DFT results

Within PBEsol, cubic caesium germanium bromide (space group Pm-3m) is found to have a theoretical smallest valence-to-conduction band gap at the same k-point of 0.307 eV.
Within PBE+D3(BJ), MgSiO3 (space group R32) (+2.4% uniaxial strain along [1-100], other dimensions held) is found to have a theoretical smallest valence-to-conduction band gap at the same k-point of 4.819 eV. In the lab, unstrained MgSiO3 (enstatite, Pbca) shows a band gap of 8.8 eV (300 K, normal-incidence specular reflectance).
Within GW (G0W0@PBE), In3GaP4 (space group P-43m) (uniaxial [110] strain of -1.2%) is found to have a theoretical smallest valence-to-conduction band gap at the same k-point of 1.348 eV. In the lab, In0.75Ga0.25P (P63mc) shows a band gap of 1.6 eV (nanostructure, 10 K, photoluminescence assigned to band-to-band emission).
Si3Ge2Sn (space group P3m1) was studied in B3LYP, where its theoretical smallest valence-to-conduction band gap at the same k-point equals 1.438 eV.
Within PBE, LuTiO3Cl (space group C2/m) is found to have a theoretical smallest valence-to-conduction band gap at the same k-point of 3.137 eV.
Within HSE06@PBE, matlockite-type BaFCl (uniaxial [110] strain of -0.5%) is found to have a theoretical smallest valence-to-conduction band gap at the same k-point of 6.859 eV.
6H-ZnS (space group P63mc) (-4.5% biaxial strain in the (0001) plane, other dimensions held) was studied in HSE06@PBE, where its theoretical smallest valence-to-conduction band gap at the same k-point equals 3.485 eV. Measurements on unstrained ZnS (6H, P63mc) find a band gap of 3.84 eV.
A nanosheet of cuprous iodide (CuI) (+3% in-plane uniaxial strain perpendicular to the shortest lattice vector) was studied in HSEsol, where its theoretical smallest valence-to-conduction band gap at the same k-point equals 3.366 eV.
A nanosheet of BiSbSeTe2 (uniaxial strain of -1.5% parallel to the shortest primitive vector) was studied in PBEsol, where its theoretical smallest valence-to-conduction band gap at the same k-point equals 1.006 eV.
MgHgZnO3 (space group Cm) (at 8 GPa) was studied in PBEsol (remark: doubtful: the gap is so narrow that the bands may be crossed or inverted), where its theoretical smallest valence-to-conduction band gap at the same k-point equals 0.115 eV.
Cs2CdS2O6 (space group R-3m) (at 6 GPa) was studied in HSE06@PBE, where its theoretical smallest valence-to-conduction band gap at the same k-point equals 5.541 eV.
Within r2SCAN, La2ScAlO6 (space group R-3) is found to have a theoretical smallest valence-to-conduction band gap at the same k-point of 5.064 eV.
Within HSE06, TiSn3S4Se4 (space group Cm) (+3% strain along [100], no Poisson relaxation) is found to have a theoretical smallest valence-to-conduction band gap at the same k-point of 0.832 eV.
Within LDA, In3AlN4 (space group P3m1) is found to have a theoretical smallest valence-to-conduction band gap at the same k-point of 0.267 eV.
Within HSE06@PBE, PbSnO2 (space group P4/nmm) (+1.6% biaxial strain in the (001) plane, other dimensions held) is found to have a theoretical smallest valence-to-conduction band gap at the same k-point of 2.515 eV.
zirconium(IV) silicate (ZrSiO4) (space group Pmc2_1) was studied in HSE06@PBE, where its theoretical smallest valence-to-conduction band gap at the same k-point equals 6.869 eV.
beta-dimagnesium diphosphate was studied in GLLB-SC, where its theoretical smallest valence-to-conduction band gap at the same k-point equals 9.598 eV.
Cs2HBr (space group P4/mmm) was studied in HSE06@PBE, where its theoretical smallest valence-to-conduction band gap at the same k-point equals 4.289 eV.
Within LDA, Ca4BiI5 (space group I4/mmm) is found to have a theoretical smallest valence-to-conduction band gap at the same k-point of 1.602 eV.
CdInAlO4 (space group R3m) (+2% uniaxial strain along [0001]) was studied in PBE, where its theoretical smallest valence-to-conduction band gap at the same k-point equals 0.950 eV.
Within HSE06@PBE, HfSi2N4 (space group Pm) is found to have a theoretical smallest valence-to-conduction band gap at the same k-point of 3.947 eV.
Within HSE06@PBE, Ga2AlAs3 (space group Imm2) (uniaxial [010] strain of -1.6%) is found to have a theoretical smallest valence-to-conduction band gap at the same k-point of 1.574 eV.
Within r2SCAN, SnC3 (space group P-4m2) (+0.8% uniaxial strain along [001]) is found to have a theoretical smallest valence-to-conduction band gap at the same k-point of 0.754 eV.
A nanosheet of dibismuth tritelluride (Bi2Te3) was studied in PBE0@PBE, where its theoretical smallest valence-to-conduction band gap at the same k-point equals 2.427 eV.